HSE06 predicts that a film, in (101) orientation, of Au<sub>2</sub>SiTe<sub>4</sub> (approximately 10 Å thick, indexed in the ordered unit cell, with Se on the outermost Te sites) has a calculated band gap of 0.00 eV. r2SCAN+SOC predicts that BaMgAu(101) [P4/nmm, No. 129] (7.9 Å slab) has a work function of 3.24 eV. PBEsol predicts that IrRh<sub>2</sub>CoAl<sub>4</sub>(11-20) [R-3m, No. 166] (4.2 Å slab) has a magnetic moment of 0.08 μB per atom. LDA gives a neutral V<sub>Al</sub> center (site 2 of 3) in Ti<sub>2</sub>CuAl<sub>3</sub> [P3m1, No. 156] (supercell of 24 atoms) a density of states within about 0.4 eV of the Fermi level of 0.711 states/eV per atom. Experiment gives Lu2Si2O7 (C2/m) a Young's modulus of 178 GPa. SevenNet-l3i5 (machine-learned potential) gives Lu2Si2O7 [P21/c] a shear modulus (Hill average) of 69.30 GPa, a Young's modulus (Hill average) of 179.1 GPa, a Poisson's ratio (Hill average) of 0.292, a longitudinal speed of sound in a polycrystal of 6.160 km/s, a transverse speed of sound in a polycrystal of 3.338 km/s and an elastic Debye temperature of 476.9 K. MACE-MPA-0 (machine-learned potential) gives Sc<sub>4</sub>BBr<sub>3</sub>Cl<sub>2</sub>(010) [C2/m, No. 12] (5.4 Å slab) a surface energy of 0.75 J/m². r2SCAN gives Sc<sub>6</sub>Se<sub>5</sub>S [C2/m, No. 12] a shortest distance between two atoms of 2.465 Å. Measurements on Pt3Si (phase not stated) find a formation enthalpy of -210.9 kJ/mol, or -0.5464 eV/atom. PBEsol predicts that Pt3Si [C2/m] has a formation energy of -0.55 eV per atom. MS-B86bl gives Co<sub>3</sub>Cu [P4/mmm, No. 123] (remark: doubtful: it includes the strain energy of another functional's geometry) a formation energy of 0.04 eV per atom. In experiments on CdF2 (fluorite, Fm-3m), the electron affinity is 4 eV (single crystal, photoemission yield). r2SCAN+SOC gives cadmium difluoride(110) [P4<sub>2</sub>/mnm, No. 136] (10.8 Å slab) an electron affinity of 5.10 eV. PBEsol predicts that a Sr<sub>In</sub> center in rock-salt indium(II) telluride (1/16 substitution) has a substitution energy of -2.11 eV. HSE06 predicts that Pd<sub>6</sub>Au<sub>2</sub>Ag [C2/m, No. 12] (remark: doubtful: it includes the strain energy of another functional's geometry) has a formation energy of -0.09 eV per atom. PBEsol predicts that the (110) surface of Heusler HfPd2Al [Fm-3m] (9.0 Å film) has a surface energy of 1.67 J/m². r2SCAN predicts that BaCaZn [P4/nmm] has a formation energy of -0.14 eV per atom. r2SCAN gives Si substituting for Ga (4-fold site) in In4Ga2N5As [P1] (1 in 4) a substitution energy of -0.03 eV. HSE06 gives SrAu<sub>2</sub>ZnGa(100) [I-4m2, No. 119] (8.6 Å slab) (remark: doubtful) a density of states within about 0.2 eV of the Fermi level of 0.394 states/eV per atom.